Calculated properties

When a neutral interstitial C atom in Y8GeAs3Te3 (space group R-3m) (30-atom host supercell) is calculated with GGA-PBEsol, the density of electronic states g(E) within roughly 0.4 eV on either side of the Fermi level is 0.334 states/eV per atom.

When TaNi2P2(10-11) (space group P-3m1) (t_film = 13.8 Å) is calculated with TM (remark: doubtful: it includes the strain energy of another functional's geometry), the surface energy is 1.31 J/m².

We ran TM on Cl substituting for Se (next to 3 W) in TaWS2Se2 (space group R3m) (1 in 8) (remark: doubtful: the average over energy may be far from the value at the Fermi level itself, and can even change the other way) and found that its density of electronic states g(E) within roughly 0.4 eV on either side of the Fermi level is 0.402 states/eV per atom.

When neutral Zr on the Hf site (site 3 of 3) in Hf5ZrRu6 (space group Cmmm) (36-atom host supercell) is calculated with BEEF-vdW, the density of electronic states g(E) within roughly 0.4 eV on either side of the Fermi level is 0.297 states/eV per atom.

We ran optB86b-vdW on Ni incorporated on the Co sublattice in Co2AlSi2 (space group P-3m1) (1-in-18 replacement) (remark: doubtful: it includes the strain energy of another functional's geometry) and found that its substitutional energy is 0.02 eV.

When W incorporated on the Ta sublattice in TaNi2Al5 (space group I4/mmm) (1-in-5 replacement) is calculated with r2SCAN+rVV10+SOC, the density of electronic states g(E) within roughly 0.4 eV on either side of the Fermi level is 0.324 states/eV per atom.

When a neutral Ge vacancy (site 3 of 12) in Ge3Si (space group Pm) (silicon-rich, 64 atoms/cell) is calculated with HSE06 hybrid DFT (remark: doubtful: it includes the strain energy of another functional's geometry), the ΔE_f is 3.75 eV.

When Se incorporated on the S sublattice (site 2 of 3) in Ag3PS4 (space group Pmn2_1) (1-in-16 replacement) is calculated with HSE06 hybrid DFT, the calculated widest DOS gap near the Fermi level E_F is 2.191 eV and the calculated energy gap between occupied and unoccupied states is 2.191 eV. When undoped Ag3PS4 (Pmn21) is measured, the optical gap is 2.43 eV (at room temperature, by diffuse reflectance).

We ran r2SCAN meta-GGA on BaPdSn(001) (space group P2_13) (t_film = 3.5 Å) (remark: doubtful: it includes the strain energy of another functional's geometry) and found that its surface energy is 0.75 J/m².

We ran GGA-PBEsol on Ru2CoAl3(100) (space group P4/nmm) (t_film = 6.2 Å) and found that its density of electronic states g(E) within roughly 0.2 eV on either side of the Fermi level is 0.955 states/eV per atom, its spin polarisation in the vicinity of the Fermi level is -24.73 % and its maximum site-projected spin moment is 0.748 μB.

We ran optB86b-vdW on CoRuNi2Si2 (space group Pmn21) and found that its net spin moment is 0.17 Bohr magnetons per atom.

When Hf2N2Se(010) (space group Immm) (t_film = 12.3 Å) is calculated with r2SCAN+D3(BJ), the E_vac − E_VBM is 5.47 eV.

We ran r2SCAN meta-GGA on a neutral native Li interstitial in Li2SrSnSe4 (space group I-42m) (32-atom host supercell) and found that its largest host-atom relaxation distance is 0.656 Å.

We ran GGA-PBEsol on Rb2LiAlF6 (space group P-3m1) and found that its frequency of the lowest Γ-point optical mode (negative values denote imaginary frequencies) is 33.06 1/cm.

When Mo incorporated on the W sublattice in NbWCr2 (space group P4/mmm) (1-in-8 replacement) is calculated with HSE06 hybrid DFT, the density of electronic states g(E) within roughly 0.4 eV on either side of the Fermi level is 0.530 states/eV per atom.

When Mg2TeCl2 (space group R-3m) is calculated with rVV10, the bulk modulus is 28 GPa.